Computed values

| Formula | Space group | Case | Method | Volume [Å³/atom] | observed |
|---|---|---|---|---|---|
| CrGdS24Sc22Te12 | #25 | - | r²SCAN+rVV10 | 24.8 | - |
| FIPb | #129 | - | vdW-DF3-opt2 | 26.4 | volume 26.33 Å³/atom (293 K, diffraction) |
| CaMg34B70 | P6/m | - | DFT-r2SCAN | 9.6 | - |
| LaRhO3 | R-3c | no spin | DFT-HSE06 | 12.2 | LaRhO3 (Pnma): volume 12.43 Å³/atom (294 K, diffraction) |
| Li4Th2Bi2Te3 (lithium thorium bismuth telluride) | #166 | - | r²SCAN+D4 | 30.2 | - |
| Pd3Sn2S2 | R-3m | - | DFT-r2SCAN | 19.5 | - |
| intermetallic NiRhAl2 | #225 | - | r²SCAN+rVV10 | 12.5 | - |
| HI2Y | #194 | - | r²SCAN+rVV10 | 26.6 | - |
| Ba8Ga4HfO24Te2Ti | #166 | - | DFT-r2SCAN | 13.5 | - |
| Mo2S3 (molybdenum sulfide) | #11 | - | DFT-r2SCAN | 16.7 | volume 16.48 Å³/atom (diffraction) |
| Ce2Co3FeSi4Y2 | #35 | - | DFT-r2SCAN | 18.2 | - |
| H6IrLaSrTe | #10 | - | DFT-r2SCAN | 14.8 | - |
| K2MgS4Si | #70 | - | r²SCAN+rVV10 | 25.9 | - |
| Ba4ZrO6 (barium zirconium oxide) | #167 | - | r²SCAN0 | 18.2 | - |
| GaAl3N4 (gallium aluminum nitride) | #186 | - | rev-vdW-DF2 | 10.8 | - |
| As3Se3TeW2 | #149 | - | r²SCAN+rVV10 | 24.4 | - |